Calculated properties

With PBEsol, we obtain for Li3N [P6/mmm] (+0.5% uniaxial strain along [0001]) an E(ε) − E(0) of 0.034 meV/atom and a stress along the uniaxial loading direction (positive for tension) of 0.719 GPa.

Calculations on orthorhombic ordered In0.5Ga0.5As [Pmm2, No. 25] with r2SCAN yield a theoretical density of 5.438 g/cm3 and an avg. NN distance rNN of 2.518 Å.

With PBE, we obtain for a sheet of Ga2SeS (+1% biaxial strain in its plane) (remark: doubtful) an orientationally averaged effective hole mass (harmonic average) of 2.405 m0.

Calculations on trigonal ordered Sn0.5Ge0.5 [P3m1, No. 156] ((0001)-plane biaxial strain: -1%) with r2SCAN yield an E(ε) − E(0) of 2.646 meV/atom and an average in-plane normal stress (+ tensile, − compressive) of -1.325 GPa.

With PBE, we obtain for trigonal PbGeMoO6 [P312, No. 149] a theoretical density of 6.280 g/cm3, an avg. NN distance rNN of 1.999 Å, a length of lattice vector a of 5.172 Å, a lattice parameter c of 5.385 Å and an average distance from the Pb site to its 6 nearest neighbors of 2.579 Å.

Calculations on monoclinic Si6C5Ge [Cm, No. 8] with PBE yield a density of states within about 0.4 eV of the Fermi energy of 0.086 states/eV per atom.

Calculations on tetragonal Rh2Au2CS [P4mm, No. 99] with rev-vdW-DF2 yield a volume of 15.9 A^3/atom.

Calculations on nisbite (NiSb2) ((001)-plane biaxial strain: -2.4%) with MACE-MPA-0 (machine-learned potential) yield a volume of 21.1 A^3/atom. As measured, unstrained NiSb2 (Pnnm) has a volume of 19.00 Å³/atom (diffraction).

With PBE+D3, we obtain for rhombohedral ordered AlAs0.5Sb0.5 [R3m, No. 160] ((0001)-plane biaxial strain: -0.8%) an orientationally averaged effective hole mass (harmonic average) of 0.185 m0 and an average in-plane normal stress (+ tensile, − compressive) of -1.055 GPa.

With PBE, we obtain for tetragonal PbGeC2 [P-4m2, No. 115] (remark: without LO-TO splitting) a top zone-centre optical mode of 615 cm-1.

Calculations on TiV3O8 [P2/m] (at 10 GPa) with PET-OMat-S (machine-learned potential) yield a volume of 10.0 A^3/atom.

Calculations on hexagonal ordered K0.5Li0.5Te [P63/mmc, No. 194] with HSE06 yield a calculated electronic band gap of 0.75 eV.

With GW (G0W0 from PBE), we obtain for ScAlO3 [P3m1] (at 10 GPa) a calculated electronic band gap of 5.76 eV.

With PBEsol, we obtain for tetragonal In2AsN [P-4m2, No. 115] ((001)-plane biaxial strain: -1%) a volume of 21.0 A^3/atom.

With PBEsol, we obtain for rhombohedral InGaSe3 [R3c, No. 161] (lattice parameters set to InGaS3 values) (remark: doubtful) a density of states within about 0.2 eV of the Fermi energy of 0.011 states/eV per atom.

With PET-OMAD-S (machine-learned potential), we obtain for SiSn [P-6m2] a C44 of 26.14 GPa, a νH of 0.279, an estimated Vickers hardness (empirical correlation) of 4.478 GPa, a longitudinal wave speed cL in a polycrystal of 4.612 km s⁻¹, a shear sound speed (polycrystalline) of 2.555 km s⁻¹ and a Debye characteristic temperature from elastic data of 283.1 K.